Computed values

According to rVV10, dry ice (CO2) (1 GPa) has a volume per atom of 13.0 A^3/atom. In the lab, CO2 (Pa-3) at ambient pressure shows a volume of 14.82 Å³/atom (150 K, diffraction).
According to PBEsol+D3(BJ), C2N2Se3 [#62] (2 GPa) has a calculated E_g of 1.66 eV.
According to MACE-MPA-0 (machine-learned potential), Co2Fe9Mn3Ni [#8] has a formation enthalpy of 0.09 eV per atom.
At the DFT-PBEsol level, GaO5SrTa [#15] (under uniaxial strain of +0.75% in the [010] direction) shows a directional harmonic mean hole mass ⟨1/m_h*⟩⁻¹ of 2.459 m₀, an energy relative to the unstrained structure of 0.428 meV per atom and a uniaxial tensile stress (negative in compression) of 1.475 GPa.
At the DFT (LDA) level, CH4N2Se [#113] ((001) biaxial strain, ε_∥ = +3%, ε_⊥ = 0) (remark: doubtful) shows a directional harmonic mean hole mass ⟨1/m_h*⟩⁻¹ of 2.323 m₀.
According to DFT-r2SCAN, CGe3Pb8 [#156] has a D(E) averaged from about 0.4 eV below to about 0.4 eV above E_F of 0.277 states/eV per atom.
At the SevenNet-0 (machine-learned potential) level, F6LiTiTl [#149] shows a minimum optical phonon frequency ω_min at the Γ point (imaginary modes negative) of 50.27 cm-1.
According to rev-vdW-DF2, Br4GeLa4Si [#10] (remark: doubtful) has a conduction-band effective mass of 0.34 m₀.